Ni10Co7Fe6Si7O40 (P1) by r²SCAN => K0 201 GPa
Mn2F5 (Cmcm) by r²SCAN+U => K0 79 GPa
Ba6Si2OS (R-3) by r²SCAN+rVV10 => K0 35 GPa
C5N4 (R3c) by r²SCAN+rVV10 => K0 11 GPa; vs experiment: bulk modulus = 4.4 GPa (equation of state under compression)